First-principles data

[r²SCAN+rVV10] P2-type K₂Mg₂TeO₆: net magnetic moment μ = 0.00 μB per atom
[r²SCANh] HfO2 (I41/acd): ΔH_f = -3.76 eV/atom [experiment: HfO2 (P21/c): formation enthalpy -1145 kJ/mol (298 K, Barin thermochemical tables)]